Computed values

BaLi2GeS4 [I-42m], (100) facet, 6.7 Å slab; DFT-PBE; calculated minimum direct band gap: 2.662 eV [lab value: bulk BaLi2GeS4 (I-42m): band gap = 3.66 eV (powder)]
WSSe [R3m]; HSE06@PBE; calculated minimum direct band gap: 2.336 eV [lab value: WSSe (alloy, P63/mmc): optical gap = 1.77 eV (1 layer, micro-photoluminescence peak)]
InGaAlAs3 [P3m1], (11-20) facet, 6.2 Å slab; DFT-r2SCAN; calculated minimum direct band gap: 0.927 eV
rock-salt LiCl [Fm-3m], (110) surface, 14.3 Å film; PBE+D3(BJ); calculated minimum direct band gap: 5.159 eV [lab value: bulk LiCl (NaCl structure, Fm-3m): band gap = 9.4 eV]
GaAlO3 [R-3]; HSE06@PBE; calculated minimum direct band gap: 5.956 eV [lab value: GaAlO3 (alloy, R-3c): band gap = 6.45 eV (film, XPS energy-loss onset)]
LaAlO3 [I4/mcm], (100) facet, 8.1 Å slab; PBE+D3(BJ); calculated minimum direct band gap: 3.776 eV [lab value: bulk LaAlO3 (R-3c): band gap = 5.6 eV (single crystal, optical measurement)]
ordered Cd0.5Zn0.5Se [R3m]; DFT-r2SCAN; calculated minimum direct band gap: 1.114 eV [lab value: Cd0.5Zn0.5Se (alloy, F-43m): band gap = 2.1 eV (experimental value quoted from Adachi's 2009 compilation)]
In3AlGa2P3As3 [P31m], (10-10) facet, 12.3 Å slab; HSE06@PBE; calculated minimum direct band gap: 1.600 eV
Mg2HgZn2Te5 [R3m]; RPBE; calculated minimum direct band gap: 0.889 eV
Rb4HCl3 [P4/mmm]; DFT-PBEsol; calculated minimum direct band gap: 3.454 eV
In2BrI [Amm2], sheet, 2 layers; HSE06@PBE; calculated minimum direct band gap: 2.084 eV
GaAl2PAs2 [I-4m2], (100) facet, 4.0 Å slab; HSE06@PBE; calculated minimum direct band gap: 2.714 eV
xenotime-type LuPO4, (110) facet, 9.6 Å slab; HSE06@PBE; calculated minimum direct band gap: 6.479 eV [lab value: bulk LuPO4 (I41/amd): optical gap = 8.6 eV (host exciton creation energy)]
zinc blende Si0.5Ge0.5; HSE06@PBE; calculated minimum direct band gap: 2.491 eV
γ-AlH3, (010) facet, 11.0 Å slab; HSE03; calculated minimum direct band gap: 3.792 eV [lab value: bulk AlH3 (R-3c): optical gap = 3.72 eV (powder, UV-vis diffuse reflectance absorption edge)]
InGaAl2N4 [I-4]; r2SCAN+D3(BJ); calculated minimum direct band gap: 2.608 eV